DFT results

compound	symmetry	functional	result	experimental value
DyAgGe (dysprosium silver germanide)	P-62m	r²SCAN	atomic volume 20.5 Å^3/atom	volume = 20.39 Å³/atom (diffraction)
intermetallic V3Zn5Al4	I4/mmm	r²SCAN	total magnetic moment per atom 0.00 Bohr magnetons per atom	-
MgMn2F6 (magnesium manganese fluoride)	P4_2/mnm	r2SCAN+U	density ρ 3.70 g/cm³	-
MnB2O4	Ama2	r2SCAN+U	total magnetic moment per atom 0.00 Bohr magnetons per atom	-
Yb3PbB (ytterbium lead boride)	Pm-3m	r²SCAN	heat of formation -0.32 eV atom⁻¹	-
Na6MgTiO4(N3)4	P2/m	r2SCANh	heat of formation -0.92 eV atom⁻¹	-
Rb2Ag2F13 (rubidium silver fluoride)	C2	r²SCAN	total magnetic moment per atom 0.06 Bohr magnetons per atom	-
BiMnAsO6	P312	r2SCAN+U	heat of formation -1.64 eV atom⁻¹	-
ZrSnSe3 (zirconium tin selenide)	R-3	HSE06+D3	heat of formation -1.00 eV atom⁻¹	-
intermetallic BaAgSn	P-6m2	r²SCAN	heat of formation -0.54 eV atom⁻¹	-
Gd2YO3Cl3	Pmmn	GGA-PBE	atomic volume 17.6 Å^3/atom	-
Ta2ReB2 (tantalum rhenium boride)	P4/mbm	GGA-PBE	calculated band gap 0.00 eV	-
FeB-type MnB	Pnma	r²SCAN	largest atomic magnetic moment 2.15 Bohr magnetons; net magnetization 1.46 T; magnitude of the spin polarisation P at the Fermi energy 28 %; energy change from FM to the most stable non-FM ordering 114 meV per magnetic atom	saturation moment per atom = 0.96 μB
Lu2BeO4	I4/mmm	HSE	calculated smallest direct gap 4.90 eV; density ρ 10.17 g/cm³	-
Ni3Fe2TiO8	R-3m	r²SCAN	calculated band gap 1.14 eV	-
K4CuO2I2	Ibam	r2SCAN+rVV10	total magnetic moment per atom 0.00 Bohr magnetons per atom	-
InBr2 (indium bromide)	I-4	r²SCAN	density ρ 4.05 g/cm³; formation energy ΔEcp relative to the most competing phases 53 meV per atom; cohesive energy 2.58 eV atom⁻¹	InBr2 (orthorhombic, Pnna): density = 4.22 g/cm³ (298 K)
CsBO2	Fd-3m	HSE	atomic volume 11.7 Å^3/atom	CsBO2 (R-3c): volume = 18.71 Å³/atom (diffraction)
Sr2AlTaO6 (strontium aluminum tantalum oxide)	R-3	GGA-PBE	bulk modulus K 168 GPa	-
Rb2CoCl4F2	I4/mmm	r2SCAN+rVV10	density ρ 3.25 g/cm³; formation energy ΔEcp relative to the most competing phases 50 meV per atom; cohesive energy 3.36 eV atom⁻¹	-
AlWO4 (aluminum tungsten oxide)	C2/m	an optimally tuned hybrid (PBE-based, with a spin-orbit correction)	calculated direct–fundamental bandgap difference (optimally tuned hybrid functional) 0.05 eV	-
Ni2SiO4 spinel	-	r2SCAN+U	largest atomic magnetic moment 1.70 Bohr magnetons; net magnetization 0.00 T; energy change from FM to the most stable non-FM ordering -2 meV per magnetic atom	Ni2SiO4 (Pnma): ordered moment = 2.03 μB (for Ni, 2 K, neutron powder diffraction)
CrHfTaO6 (chromium hafnium tantalum oxide)	P312	GGA-PBE	calculated smallest direct gap 1.95 eV	-
HfO(OH)Cl	C2/m	HSE	total magnetic moment per atom 0.00 Bohr magnetons per atom	-